{"compound": "ordered CdI₁.₅Cl₀.₅", "space_group": "R3̄m, No. 166", "system": "biaxial ε_∥ = +1.6%, (0001) plane", "method": "HSE06@PBE", "theoretical lowest direct bandgap [eV]": 2.720}
{"compound": "ferroelectric NbLiO₃", "space_group": "R3c, No. 161", "system": "-0.5% uniaxial strain parallel to [112̄0]", "method": "HSE06@PBE", "theoretical lowest direct bandgap [eV]": 5.490, "measured": "unstrained NbLiO3 (R3c): smallest direct gap 4.12 eV (optical absorption)"}
{"compound": "baddeleyite-type HfO₂", "method": "HSE06@PBE", "theoretical lowest direct bandgap [eV]": 5.902, "measured": "smallest direct gap 5.61 eV (monoclinic, powder, 300 K, diffuse reflectance)"}
{"compound": "antifluorite Mg₂Si", "method": "HSE03", "theoretical lowest direct bandgap [eV]": 2.424, "measured": "smallest direct gap 2.17 eV (roughly, at 77 K, by reflectivity)"}
{"compound": "ordered Ga₀.₇₅Al₀.₂₅P", "space_group": "Cm, No. 8", "system": "biaxial ε_∥ = +1.5%, (001) plane", "method": "HSE06@PBE", "theoretical lowest direct bandgap [eV]": 1.992}
{"compound": "Ge₆SiO₈", "space_group": "P6₃mc, No. 186", "method": "r2SCAN0", "theoretical lowest direct bandgap [eV]": 4.743}
{"compound": "ordered Sn₀.₂Si₀.₈C", "space_group": "P3m1, No. 156", "system": "+4.5% uniaxial strain parallel to [112̄0]", "method": "HSE06@PBE", "theoretical lowest direct bandgap [eV]": 3.440}
{"compound": "anatase-type SnO2", "space_group": "I41/amd", "method": "PBE", "theoretical lowest direct bandgap [eV]": 1.064, "measured": "SnO2 (rutile, P42/mnm): band gap 3.5 eV"}
{"compound": "ordered Ga₀.₅Al₀.₅N", "space_group": "P3m1, No. 156", "system": "biaxial ε_∥ = +0.5%, (0001) plane", "method": "HSE06", "theoretical lowest direct bandgap [eV]": 4.093}
{"compound": "SiO₂", "space_group": "P6₂22, No. 180", "method": "SCAN", "theoretical lowest direct bandgap [eV]": 6.378, "measured": "SiO2 (P42/mnm): optical gap 8.75 eV (single crystal, 290 K, optical absorption threshold)"}
{"compound": "W₂GaCuO₈", "space_group": "P2, No. 3", "system": "under uniaxial strain of -3% in the [100] direction, other dimensions fixed", "method": "AM05", "theoretical lowest direct bandgap [eV]": 0.588}
{"compound": "AlGa₂N₃", "space_group": "P3m1, No. 156", "system": "P3m1 site ordering, fraction of unlike pairs = 17%", "method": "HSE06@PBE", "theoretical lowest direct bandgap [eV]": 3.435, "measured": "AlGa2N3 (alloy, P63mc): band gap 4.09 eV (film, photoluminescence peak)"}
{"compound": "ordered Mg₀.₅Zn₀.₅O", "space_group": "Cmmm, No. 65", "method": "PBE+D3", "theoretical lowest direct bandgap [eV]": 2.052, "measured": "Mg0.5Zn0.5O (alloy, P63mc): band gap 4.5 eV (film)"}
{"compound": "cubic HfPbO₃", "system": "starting from the Pm-3m structure", "method": "WC", "theoretical lowest direct bandgap [eV]": 2.377, "measured": "HfPbO3 (perovskite, Pbam): band gap 3.4 eV (optical measurement)"}
{"compound": "CdCl₂", "space_group": "P4̄m2, No. 115", "method": "PBE+D3(BJ)", "theoretical lowest direct bandgap [eV]": 2.982, "measured": "CdCl2 (R-3m): band gap 6.4 eV (single crystal, near-normal-incidence reflectance)"}
{"compound": "ordered Ge₂.₅Si₀.₅N₄", "space_group": "Pm, No. 6", "system": "+2.4% shear deformation between [010] and [001]", "method": "HSE06@PBE", "theoretical lowest direct bandgap [eV]": 3.720}
{"compound": "Al₂Ga₃InN₆", "space_group": "Cm, No. 8", "system": "+2% uniaxial strain parallel to [010]", "method": "HSE06@PBE", "theoretical lowest direct bandgap [eV]": 3.012}
{"compound": "BaS", "space_group": "P6₃/mmc, No. 194", "system": "+2.4% uniaxial strain parallel to [11̄00]", "method": "GW (G₀W₀@PBEsol)", "theoretical lowest direct bandgap [eV]": 3.700, "measured": "unstrained BaS (phase not stated): smallest direct gap 3.94 eV (2 K, at X)"}
{"compound": "MgZn3O4", "space_group": "Pmm2", "system": "-0.75% biaxial strain in the (001) plane", "method": "PBE", "theoretical lowest direct bandgap [eV]": 1.156, "measured": "Mg0.25Zn0.75O (alloy, wurtzite, P63mc): band gap 3.8 eV (film, 300 K, optical absorption)"}
{"compound": "cubic Si₃N₄", "system": "+1.8% shear deformation between [001] and [110]", "method": "HSE06@PBE", "theoretical lowest direct bandgap [eV]": 4.477, "measured": "unstrained Si3N4 (c (cubic), Fd-3m): band gap 4.8 eV"}
{"compound": "InS", "system": "nanosheet, uniaxial strain ε_yy = +1.5%, y in-plane and ⊥ shortest lattice vector", "method": "PBEsol", "theoretical lowest direct bandgap [eV]": 1.935}
{"compound": "BaZrSi2O7", "space_group": "Imma", "method": "HSE06@PBE", "theoretical lowest direct bandgap [eV]": 4.092}
{"compound": "ordered In₀.₅Ga₀.₅N", "space_group": "R3m, No. 160", "method": "HSE06", "theoretical lowest direct bandgap [eV]": 1.089, "measured": "In0.5Ga0.5N (alloy, wurtzite, P63mc): band gap 1.75 eV (film, 295 K, optical absorption)"}
{"compound": "ordered Ge₁.₅Si₁.₅N₄", "space_group": "Cc, No. 9", "system": "under an applied pressure of 5 GPa", "method": "HSE06@PBE", "theoretical lowest direct bandgap [eV]": 5.341}